SnSi₄Ge₄C (Cm), +1.5% biaxial strain parallel to (100) by DFT-HSE06 => V/N 20 A^3/atom
PdPt₂Ca₃Sr (R3m), R3m configuration, 25% heteroatomic pairs by HISS => computed energy gap 0.0 eV
lanthanum dititanate (P2₁) by DFT-HSE06 => computed energy gap 4.5 eV [observed: band gap 3.8 eV (monoclinic perovskite)]
Ni₃VHf₂ (R3̄m) by PET-OMat-S (machine-learned potential) => elastic stiffness c44 47.45 GPa, νH 0.314, polycrystalline longitudinal elastic wave velocity vl 4.654 km s⁻¹, polycrystalline shear wave velocity 2.425 km s⁻¹, Debye characteristic temperature from elastic data 332.3 K
Ga₈Mn₃Hf (P3m1) by DFT-PBEsol => V/N 16 A^3/atom
AsS₂ (P3̄m1) by OFR2 (remark: doubtful) => average electron speed at the Fermi level 4.622 10⁵ m/s
Hg₂ZnSSe₂ (Cmc2₁) by PET-MAD-S 1.6 (machine-learned potential) => B0 54 GPa
Bi₃Se₃O₂ (I4/mmm) by HSE06+D3(BJ) => computed Eg (direct) 0.907 eV
Mn₅Pt₆Co (Cmmm) by PET-OMat-S (machine-learned potential) => V/N 15 A^3/atom
Sc2NiVO6 (R3) by DFT-PBEsol (remark: doubtful) => V/N 10 A^3/atom
Bi₄Ag₂Mg₂Sr₃ (P3̄m1) by DFT-r2SCAN => a 4.870 Å, unit cell dimension c 16.70 Å, density 6.597 g cm⁻³, mean distance to the closest neighbouring atom 3.050 Å, shortest Bi–neighbor distance in the first coordination shell 2.813 Å, longest Bi bond length in the first coordination shell 2.966 Å
PbCdSSe (R3m) by DFT (LDA) => CBM effective mass 0.54 mₑ
WCl3 (Pm-3m) by DFT-r2SCAN => density 4.474 g cm⁻³, mean distance to the closest neighbouring atom 2.379 Å, a 4.758 Å, average distance from the W site to its 6 nearest neighbors 2.379 Å
In₂La₆C (Fm3̄m), P = 3 GPa by DFT-PBEsol => V/N 27 A^3/atom
Pb₂CaS₃ (P3̄m1) by HISS (remark: without LO-TO splitting) => maximum zone-center phonon frequency (no LO-TO splitting) 277 cm-1
Al₂GaN₂As (P3m1), +0.75% biaxial strain parallel to (101̄0) by DFT-PBEsol => electronic density of states near the Fermi level (within about 0.4 eV) 0.157 states/eV per atom, total energy per atom referenced to zero strain 1.222 meV atom⁻¹, mean biaxial stress (tension positive) 1.908 GPa
AlHg₂CuSe₄ (Cm), +2% strain applied along the [001] axis by DFT-r2SCAN => total energy per atom referenced to zero strain 0.735 meV atom⁻¹, uniaxial stress (tension positive) 0.122 GPa
Sn₂Fe₅Si (Cmmm) by DFT-PBEsol (remark: not the ground state) => a 5.767 Å, length of lattice vector b 12.04 Å, unit cell dimension c 5.770 Å, density 9.028 g cm⁻³, mean distance to the closest neighbouring atom 2.471 Å
MgGeO3 (P21/m), at 1 GPa by r2SCAN+D3(BJ) => V/N 12 A^3/atom [observed: MgGeO3 (C2/c) at ambient pressure: volume 10.88 Å³/atom (293 K, diffraction)]
InMgF₅ (Immm) by DFT-PBEsol => formation energy per atom -2.9 eV/atom
Cu₂AgPt (P2/m) by MACE-MPA-0 (machine-learned potential) => B0 143 GPa
NiPdPtFe₅ (Amm2), -0.5% biaxial strain parallel to (001) by DFT-PBEsol => longest Pt bond length in the first coordination shell 2.610 Å, ε⊥ (normal to the (001) plane) 0.684 %
KAg2PCl6 (R3), +1% biaxial strain in the (0001) plane by DFT-HSE06 => ε⊥ (normal to the (0001) plane) -1.363 %
silicon(IV) selenide (P6₃/mmc) by BEEF-vdW (remark: doubtful: it relaxed to a cell whose proportions differ from the given one's by over 8%) => V/N 22 A^3/atom [observed: SiSe2 (Ibam): volume 28.28 Å³/atom (diffraction)]